compound, space group, system, experiment, functional, remark, result
Ag1 In1 Sb2, C2/m, -, -, AM05, -, theoretical band gap 0.0 eV
S2 Te3 Zn5, R3m, -, -, PET-OMAD-S (machine-learned potential), -, volume 24 Å³ per atom
Ga5 In1 N6, P4/mmm, constrained to the Sc₅InN₆ lattice, -, PBEsol, doubtful, density of states within about 0.4 eV of the Fermi level 0.078 states/eV per atom
S3 Se1 Sr4, Pm3̄m, -, -, MACE-MPA-0 (machine-learned potential), -, energy of formation -2.1 eV per atom
w-boron monoarsenide, -, -, -, GFN1-xTB (tight binding), -, hole mass (harmonic mean over directions) 0.263 m_e
Pt1 Si1 Zr1, Pnma, -, "volume 16.17 Å³/atom (295 K, diffraction)", PBEsol, -, volume 16 Å³ per atom
tantalum(V) oxide (Ta₂O₅), I4/mmm, -, -, PBE, doubtful: it includes the strain energy of another functional's geometry, energy relative to the Cmmm structure 112.8 meV/atom
Nb5Si3, P63/mcm, -3% biaxial strain in the (11-20) plane, unstrained Nb5Si3 (I4/mcm): volume 15.91 Å³/atom (diffraction), r2SCAN, -, volume 16 Å³ per atom
lonsdaleite (carbon), P6₃/mmc, -, "C (diamond, Fd-3m): hole mass 1.1 m_e (single crystal, 1e+16 carriers per cm³, 300 K, type IIb, p-type, optical)", RPBE, -, hole mass (harmonic mean over directions) 0.456 m_e
Ag4 As1 F1, R3̄m, at 10 GPa, -, PBEsol, -, volume 15 Å³ per atom
Sc4O3S3, P2/m, -, -, SevenNet-0 (machine-learned potential), -, energy of formation -2.5 eV per atom
GeBi2Se2Te2, Pmm2, -, -, PET-OMAD-S (machine-learned potential), -, energy of formation -0.1 eV per atom
Hf1 O7 Ti1 Y2, Cm, at 2.5 GPa, -, r2SCAN, -, volume 12 Å³ per atom
Ag1 Al2 Pt1 Ru2, P4mm, -, -, PBE, -, density 10.45 g/cm³; mean distance to the nearest neighbour 2.635 Å; lattice constant a 2.962 Å; lattice constant c 10.12 Å; mean distance from the Ag site to its 13 nearest neighbours 2.888 Å
Ti, Fm-3m, -, "Ti (α, P63/mmc): bulk modulus 108.4 GPa", PBEsol, -, bulk modulus 115 GPa
MgZnSn2O6, R3, +3.6% biaxial strain in the (0001) plane, -, WC, -, theoretical smallest direct gap 1.679 eV
FeTi2P2Cl2, Cm, -, -, PBE, doubtful, volume 19 Å³ per atom
Hf1 N1 Ti1, Cmmm, "ε_[010] = +2.4%, uniaxial", -, PBEsol, -, lattice constant a 6.923 Å; lattice constant b 7.651 Å; lattice constant c 3.103 Å; density 9.714 g/cm³; mean distance to the nearest neighbour 2.126 Å; shortest distance from Ti to its first shell of neighbours 2.072 Å
lanthanum monoarsenide (LaAs), F4̄3m, -, LaAs (Fm-3m): bulk modulus 92 GPa, PBEsol, -, bulk modulus 45 GPa
Mo1 N2 Zr1, P6̄m2, "(101̄0) biaxial strain, ε = +2%", -, PBE, -, density of states within about 0.2 eV of the Fermi level 0.348 states/eV per atom
Al1 N4 Sc1 Y2, P4mm, -, -, TPSS, doubtful: the gap is so narrow that the bands may be inverted, hole mass (harmonic mean over directions) 0.399 m_e
In4 S2 Se1 Te1, P3m1, -, -, PBE+D3(BJ), -, volume 29 Å³ per atom
CoPt2Fe, I-4m2, -, -, PBEsol, -, density 15.92 g/cm³; mean distance to the nearest neighbour 2.644 Å; lattice constant a 3.739 Å; lattice constant c 7.538 Å; mean distance from the Fe site to its 12 nearest neighbours 2.651 Å
O5 Sb2 Sn2, P3̄m1, constrained to the Ge₂Sb₂O₅ lattice, -, rev-vdW-DF2, -, mean distance to the nearest neighbour 2.336 Å; mean distance from the Sn site to its 6 nearest neighbours 2.468 Å
Al1 N2 Sc1, P4/mmm, at 9 GPa, -, PBE, -, lowest optical phonon at the zone centre (negative if imaginary) 202.3 cm⁻¹
Bi2 O6 Pb1 Zr1, R32, -, -, HSE06, -, theoretical smallest direct gap 1.822 eV
O6 Ru1 Sn1 Sr2, P4/mmm, -, -, rVV10, doubtful: it includes the strain energy of another functional's geometry, energy of formation -2.2 eV per atom
CaReH9, P63/mmc, -, -, r2SCAN, -, hole mass (harmonic mean over directions) 0.592 m_e
Ga2 Hg1 O6 Pb2, R3̄m, -, -, MACE-MPA-0 (machine-learned potential), -, elastic constant C44 2.84 GPa
SnPtSe4, -, sheet, -, PBEsol, -, ionization potential 5.4 eV
Al2 B1 N4 Sc1, Cm, constrained to the GaAl₂BN₄ lattice, -, PBE+D3(BJ), -, mean distance to the nearest neighbour 1.799 Å; mean distance from the Sc site to its 4 nearest neighbours 2.208 Å
Pb4 Se1 Te3, R3̄m, -, -, PBE, -, volume 34 Å³ per atom